Computed values

formula, space group, theory, calculated band gap including spin-orbit coupling [eV], experiment
La2AgSn8, No. 123, r2SCAN meta-GGA, 0.00, -
Ta5Cr4Rh, No. 123, r2SCAN meta-GGA, 0.00, -
Au4SnSb2, No. 15, r2SCAN meta-GGA, 0.00, -
Au2GaTa2Se4, No. 156, r²SCAN+rVV10, 0.00, -
FePd12Sn3, No. 123, r2SCAN meta-GGA, 0.00, -
LiTl3Mn2Br9, No. 164, r²SCAN+U+rVV10, 0.00, -
Ba2PdPt3, R-3m, r2SCAN meta-GGA, 0.00, -
YGaSn, No. 156, HSE06 hybrid DFT, 0.00, -
MgSb2, No. 71, HSE06 hybrid DFT, 0.00, -
Li2CdSn, No. 216, HSE06 hybrid DFT, 0.00, -
Ga3Sn4, No. 12, r2SCAN meta-GGA, 0.00, -
Pt8Al2Sb, No. 12, r2SCAN meta-GGA, 0.00, -
Ca2Au5Zn4, No. 71, r2SCAN meta-GGA, 0.00, -
Ba2LaIn2Sb4, C2/m, r²SCAN+rVV10, 0.00, -
NaFe4Sb12, Im-3, r2SCAN meta-GGA, 0.00, "band gap 0 eV (a metal, no gap)"
Tl2RhS3, No. 11, HSE06 hybrid DFT, 0.00, -
Zr2Te3, No. 12, HSE06 hybrid DFT, 0.00, -
Y6C2Te3Se, No. 12, HSE06 hybrid DFT, 0.00, -
HfZrTi2N4, No. 10, r2SCAN meta-GGA, 0.00, -
Pt2AsO6, No. 136, r2SCAN meta-GGA, 0.00, -
PtAl, No. 12, r2SCAN meta-GGA, 0.00, "PtAl (cubic chiral B20 (FeSi type), P213): band gap 0 eV (metallic, no gap)"
Sc4AuGa12, No. 229, r2SCAN meta-GGA, 0.00, -
La2Ir3AuSb4, P-4m2, r2SCAN meta-GGA, 0.00, -
Sc2SI2, No. 166, HSE06 hybrid DFT, 0.00, -
FePt2O6, P-31m, r2SCAN meta-GGA, 0.00, -
PdGeIrO6, P-31c, r2SCAN meta-GGA, 0.00, -
CaLa2Pt2, No. 127, r2SCAN meta-GGA, 0.00, -
LaPt2CuGa2, No. 65, r2SCAN meta-GGA, 0.00, -
ZrTaMo, No. 74, r2SCAN meta-GGA, 0.00, -
MnPtAu2, No. 139, r2SCAN meta-GGA, 0.00, -
Bi2CuSnSe5, No. 36, HSE06 hybrid DFT, 0.00, -
Sr2Ir3Zn2, No. 12, r2SCAN meta-GGA, 0.00, -